{"formula": "Hf2CuAl3", "sg": "No. 166", "case": "(12-32) surface", "xc": "r2SCAN+rVV10", "surface energy [J m⁻²]": 2.29}
{"formula": "β-gallium(II) sulfide", "sg": "No. 194", "case": "temperature: 300, mass of: S, mass: 79.0", "xc": "Boltzmann equation in r2SCAN+rVV10, with S's mass set to 79", "r2SCAN Boltzmann-transport lattice thermal conductivity κ_lat at room temperature, averaged over x, y and z, with the mass of one element artificially changed [W/mK]": 23.53, "r2SCAN Boltzmann-transport lattice thermal conductivity κl along the best-conducting direction at room temperature after mass substitution on one element [W/mK]": 34.21, "minimum over directions of the lattice thermal conductivity κl at room temperature from r2SCAN Boltzmann transport with mass substitution on one element [W/mK]": 2.17, "lattice thermal conductivity anisotropy κ_max/κ_min at room temperature with one element's mass changed (BTE, r2SCAN)": 15.75, "direction-averaged κL at room temperature without isotope scattering (r2SCAN phonon BTE, modified atomic mass for one element) [W/mK]": 24.49, "mean phonon Γ/ω at room temperature (r2SCAN BTE, atomic mass of one species altered) [%]": 0.60}
{"formula": "ordered SrZr0.25Ti0.75O3", "sg": "No. 107", "xc": "DFT-r2SCAN", "mass density [g/cm3]": 5.14, "energy relative to competing phases [meV atom⁻¹]": 23, "atomisation energy per atom [eV atom⁻¹]": 6.52}
{"formula": "Na2UO4", "sg": "Pbam", "xc": "r2SCAN with the gap of HSE06, with independent particles", "k_film(193 nm)": 0.65, "film RI at 193 nm": 1.86}
{"formula": "Ca4Bi2O9", "sg": "No. 165", "xc": "r2SCANh", "calculated smallest direct gap [eV]": 3.10, "calculated band gap with SOC [eV]": 3.06, "mass density [g/cm3]": 5.58, "energy relative to competing phases [meV atom⁻¹]": 7}
{"formula": "dithallium tritelluride", "sg": "No. 15", "xc": "a fit to the RPA's screening (on r2SCAN's bands)", "inverse screening radius [Å⁻¹]": 1.14}
{"formula": "Nb3Cu", "sg": "P4/nmm", "xc": "DFT-r2SCAN", "cell volume per atom [Å³ per atom]": 16.5}
{"formula": "Gd2PtAl6Si4", "sg": "No. 166", "xc": "DFT-r2SCAN", "enthalpy of formation [eV atom⁻¹]": -0.57}
{"formula": "Cr5(PO4)4", "sg": "No. 2", "xc": "r2SCAN+U", "remark": "without scattering by spins", "κL along a at room temperature (BTE, r2SCAN+U) [W/mK]": 3.30, "r2SCAN+U phonon thermal conductivity in the b direction at room temperature from the Boltzmann transport equation [W/mK]": 3.69, "phonon thermal conductivity in the c direction at room temperature from the BTE with r2SCAN+U force constants [W/mK]": 3.06, "lattice thermal conductivity along the most conductive direction at room temperature (BTE, r2SCAN+U) [W/mK]": 4.08, "directionally averaged isotopically pure lattice thermal conductivity κ_lat at room temperature from the Boltzmann transport equation with r²SCAN+U [W/mK]": 3.45}
{"formula": "B1 lead(II) sulfide", "case": "(100) surface", "xc": "r2SCAN+rVV10", "surface energy [J m⁻²]": 0.39}
{"formula": "ordered Ba1.5Sr0.5MgTeO6", "sg": "No. 160", "xc": "DFT-r2SCAN", "electronic dielectric constant": 3.67, "minimum optical phonon frequency at q = 0 [1/cm]": 84, "frequency of the highest optical mode at the Γ point (LO–TO splitting included) [1/cm]": 753}
{"formula": "La2Si3O9", "sg": "No. 2", "xc": "r2SCAN0", "enthalpy of formation [eV atom⁻¹]": -3.33}
{"formula": "SrIrSnH2", "sg": "No. 194", "xc": "DFT-r2SCAN", "shear modulus μ [GPa]": 38, "elastic modulus (E) [GPa]": 97}
{"formula": "MgNi4O8", "sg": "No. 166", "xc": "Boltzmann equation in r2SCAN+U", "proportion of κ_lat due to intermode phonon tunnelling at 600 K (Boltzmann transport, r²SCAN+U) [%]": 4.20, "average frequency-normalised phonon broadening at 600 K from r2SCAN+U Boltzmann transport calculations [%]": 1.49}
{"formula": "Sn3Se4", "sg": "No. 166", "case": "temperature: 300", "xc": "Boltzmann equation in the hybrid HSE06+D3", "remark": "without scattering by electrons; metallic, and in good metals electrons carry most of the heat; the lattice part leaves out scattering by electrons, so may be too high", "HSE06-BTE ⟨κl⟩ at room temperature [W/mK]": 1.97, "lattice thermal conductivity along the least conductive direction at room temperature (BTE, HSE06) [W/mK]": 0.56, "κL anisotropy (max/min) at room temperature from the HSE06 phonon BTE": 4.82}
{"formula": "CdAlSbSe", "sg": "No. 24", "case": "temperature: 600, bands: hse06, carriers: holes, doping: 19", "xc": "phonons at Γ and the response to a field (r2SCAN+rVV10)", "static permittivity entered in the AMSET transport calculation": 12.1, "ħω_po [meV]": 20}
{"formula": "SnAsN3", "sg": "No. 4", "case": "(11-1) surface", "xc": "DFT-r2SCAN", "surface energy [J m⁻²]": 0.87}
{"formula": "Sc6N5", "sg": "No. 12", "xc": "DFT-r2SCAN", "r2SCAN plasma frequency [eV]": 3.03, "line resistivity at 8 nm linewidth and 300 K (square cross-section, r2SCAN) [μΩ cm]": 44.3, "phonon-limited resistivity at 77 K from the Ziman formula (r2SCAN) [μΩ cm]": 0.55, "r2SCAN Drude scattering time τ at room temperature [fs]": 27.8, "temperature coefficient of the phonon-limited resistivity at room temperature [% per K]": 0.520, "r2SCAN electrical resistivity anisotropy ratio (max/min)": 1.30}
{"formula": "Laves phase RbBi2", "case": "(111) surface", "xc": "r2SCAN+rVV10", "vacuum work function [eV]": 2.49}
{"formula": "HfNb2O7", "sg": "No. 205", "xc": "DFT-HSE06", "highest Γ-point phonon frequency without LO–TO splitting (HSE06) [1/cm]": 1016, "integrated molar absorption coefficient of the strongest IR line at the HSE06 level [km/mol per formula unit]": 9511, "volume-normalized sum of all IR mode intensities calculated with HSE06 [km/mol per Å³]": 77.90, "fraction of the total IR intensity in the strongest line (HSE06) [%]": 63, "HSE06 frequency of the most intense IR mode [1/cm]": 738}
{"formula": "ZrGe2O6", "sg": "No. 162", "xc": "DFT-r2SCAN", "static relative permittivity": 20.7}
{"formula": "ScIn3S6", "sg": "R3", "xc": "Boltzmann equation in r2SCAN", "wave-like tunneling fraction of the lattice thermal conductivity at room temperature from the Boltzmann transport equation with r2SCAN [%]": 8.78, "lattice thermal conductivity anisotropy ratio κ_max/κ_min at room temperature (BTE, r2SCAN)": 1.19, "lowest directional κL at room temperature (r2SCAN, phonon BTE) [W/mK]": 2.61, "average frequency-normalised phonon linewidth at room temperature (Boltzmann transport, r2SCAN) [%]": 3.01, "average κL at room temperature (BTE, r2SCAN) [W/mK]": 2.77}
{"formula": "diindium triselenide", "sg": "No. 9", "xc": "r2SCAN's bands fitted to HSE06's (with spin-orbit coupling)", "Eg used (HSE06+SOC) [eV]": 1.43}
{"formula": "ScGaO3", "sg": "No. 12", "xc": "r2SCANh", "enthalpy of formation [eV atom⁻¹]": -3.01}
{"formula": "Cu2BeSiTe4", "sg": "No. 121", "xc": "AMSET without the carriers' screening of phonons (r2SCAN's bands fitted to HSE06's, with spin-orbit coupling)", "AMSET-predicted Seebeck coefficient α at 900 K for 10¹⁹ cm⁻³ electron doping [μV K⁻¹]": -337, "electron POP scattering rate at 900 K (undoped crystal) [per ps]": 34.3}
{"formula": "LiTaSe3", "sg": "No. 5", "xc": "r2SCAN+rVV10", "cell volume per atom [Å³ per atom]": 22.6}
{"formula": "Li8PbO6", "sg": "R-3", "xc": "DFT-r2SCAN", "cell volume per atom [Å³ per atom]": 9.2, "experiment": "volume 9.24 Å³/atom (diffraction)"}
{"formula": "Y3AsSe2", "sg": "Immm", "xc": "r2SCAN with the coupling to phonons", "linear specific heat coefficient γel (r2SCAN, incl. any SOC correction) [mJ/(mol K²)]": 7.61}
{"formula": "MnFeAs", "sg": "No. 189", "xc": "DFT-r2SCAN", "spin polarization P of the electric current (P < 0 for minority spin) [%]": 0.00, "lowest Drude plasma frequency in any crystal direction [eV]": 1.82, "maximum plasma frequency over all directions [eV]": 2.68, "product of bulk resistivity and electron mean free path [10⁻¹⁶ Ω m²]": 28.8, "resistivity × electron MFP, best axis [10⁻¹⁶ Ω m²]": 18.5, "worst-axis ρλ product [10⁻¹⁶ Ω m²]": 39.9}
{"formula": "Sc2Ti2O7", "sg": "No. 12", "case": "gap: HSE06, wavelength: 589, thickness: 500", "xc": "r2SCAN with independent particles and HSE06's gap, at 589 nm", "refractive index n at 589 nm (below the direct band gap)": 2.03, "birefringence at 589 nm (if below the direct band gap)": 0.073}
{"formula": "tetragonal lanthanum dicarbide", "xc": "DFT-r2SCAN", "phonon-limited resistivity at room temperature along the most conductive direction (r2SCAN, with any spin-orbit correction) [μΩ cm]": 11.52}
{"formula": "Sc2Se2S", "sg": "No. 12", "xc": "DFT-r2SCAN", "enthalpy of formation [eV atom⁻¹]": -2.04}